{"formula": "cubic Sn2HfRuO6", "sg": "Fm-3m", "xc": "PBEsol", "remark": "doubtful", "magnetic moment per atom [μB/atom]": 0.20}
{"formula": "ScSb3Se2Te4", "case": "2D sheet, uniaxial strain of +1.2% in the sheet plane, transverse to the shortest primitive vector", "xc": "HSE06", "remark": "doubtful", "VBM depth below vacuum [eV]": 5.20}
{"formula": "β-silver bismuth selenide", "case": "under biaxial strain of +2.4% in the (11-20) plane", "xc": "PBE", "strain energy [meV atom⁻¹]": 6.675, "mean in-plane stress (negative in compression) [GPa]": 1.725}
{"formula": "orthorhombic Fe2Pt3Ni3", "sg": "Pmm2", "xc": "EAM (force field)", "V/N [Å³ per atom]": 12.2}
{"formula": "trigonal cesium scandium molybdate", "sg": "P-3m1", "case": "+1% uniaxial deformation along [1-100]", "xc": "PBE", "unit-cell edge length a [Å]": 5.920, "length of lattice vector c [Å]": 8.369, "ρ [g/cc]": 3.277, "avg. NN distance r_NN [Å]": 1.931, "shortest Sc–neighbor distance in the first coordination shell [Å]": 2.105, "distance from scandium to the furthest atom in its first coordination sphere [Å]": 2.112}
{"formula": "ordered TlCl0.5I0.5", "case": "2D sheet", "xc": "HSE06@PBE", "remark": "doubtful", "electron affinity (EA) [eV]": 2.68}
{"formula": "CaCu3Ti4O12", "sg": "Im-3", "xc": "PET-OMat-S (machine-learned potential)", "V/N [Å³ per atom]": 10.4, "measured": "volume = 10.09 Å³/atom (diffraction)"}
{"formula": "monoclinic PbHgSe2", "sg": "Cm", "xc": "LDA", "remark": "doubtful", "hole effective mass (harmonic mean over directions) [m_e]": 0.381}
{"formula": "orthorhombic Ti4WN5", "sg": "Immm", "xc": "vdW-DF2", "average DOS within approximately ±0.2 eV of the Fermi level [states/eV per atom]": 0.526}
{"formula": "orthorhombic HfGeTi2O8", "sg": "Pmm2", "case": "+1.5% [010]/[001] shear strain", "xc": "PET-OMAD-S+D3(BJ) (machine-learned potential)", "remark": "doubtful: it relaxed to a cell whose proportions differ from the given one's by over 8%", "strain energy [meV atom⁻¹]": -11.76, "τ [GPa]": 2.807}
{"formula": "In2Ge2O7", "sg": "Fd-3m", "xc": "PBE", "effective mass of electrons [m_e]": 0.17}
{"formula": "orthorhombic ordered Ba0.5Sr0.5Zr0.5Ti0.5O3", "sg": "Pmm2", "case": "under biaxial strain of +1.5% in the (001) plane", "xc": "r²SCAN", "V/N [Å³ per atom]": 13.9}
{"formula": "cubic ordered Zn0.25Cd0.75O", "sg": "P-43m", "case": "under biaxial strain of +1% in the (001) plane", "xc": "PBEsol", "V/N [Å³ per atom]": 15.1}
{"formula": "TaNbW2", "sg": "P2/m", "case": "+2% biaxial strain in the (001) plane, other dimensions held", "xc": "PBEsol", "average DOS within approximately ±0.2 eV of the Fermi level [states/eV per atom]": 0.735, "strain energy [meV atom⁻¹]": 21.36, "mean in-plane stress (negative in compression) [GPa]": 10.29}
{"formula": "MgZnO2", "sg": "P-4m2", "case": "at 12 GPa", "xc": "AM05", "V/N [Å³ per atom]": 10.9}
{"formula": "tetragonal lutetium tantalate", "sg": "P-4m2", "xc": "RPBE", "calculated band gap [eV]": 2.52}